First-principles data

[r²SCAN] ordered AuInTe0.5Se1.5 (No. 1): formation energy = -0.4 eV atom⁻¹
[r2SCAN+D3(BJ)] Ca2YS3 (No. 164): electronic density of states near the Fermi level (within about 0.2 eV) = 0.215 states/eV per atom
[PBE0] Mg6SeTe5 (R3), +3% biaxial strain in the (10-10) plane: calculated band gap = 3.5 eV
[AFQMC] LiClF2 (No. 12): E_coh = 2.872 eV atom⁻¹
[BLYP] MgIrGa (No. 107): wavenumber of the lowest-lying optical phonon at the Brillouin zone centre (negative if imaginary) = 150.0 cm⁻¹
[HSE] NbCoPtSi2 (No. 119) (remark: doubtful: the cells may be in different spin or electronic states, so their differences needn't come from the stated change): electronic density of states near the Fermi level (within about 0.2 eV) = 0.327 states/eV per atom
[GGA-PBEsol] otavite (CdCO3) (R-3c), at 4.5 GPa: average volume per atom = 11 A^3/atom [observed: CdCO3 (R-3c) at ambient pressure: volume 11.39 Å³/atom (diffraction)]
[MACE-MPA-0 (machine-learned potential)] AgLiAl2Se4 (I-4): bulk elastic modulus = 41 GPa
[GGA-PBEsol] Ba2CaH6 (No. 225): electron band mass = 0.37 m_e
[GGA-PBEsol] Al6P5As (No. 115) (remark: without LO-TO splitting): highest Γ-point phonon frequency = 473 cm⁻¹
[GW (G0W0 from r2SCAN)] ordered In0.75Ga0.25P0.75As0.25 (No. 8), -1.2% equibiaxial strain in (001): calculated band gap = 1.2 eV
[HSE] YLuCo2C2 (No. 69) (remark: doubtful): formation energy = -0.4 eV atom⁻¹
[r²SCAN] AuRh3 (No. 187): average volume per atom = 15 A^3/atom
[r²SCAN] CaRuRhAs2 (I-4m2): formation energy = -0.8 eV atom⁻¹
[HSE] GaAlTeSSe (P1) (remark: doubtful): electron band mass = 0.33 m_e
[PET-OMAD-S (machine-learned potential)] CsRbV2N4 (F-43m): elastic Debye temperature θD = 377.0 K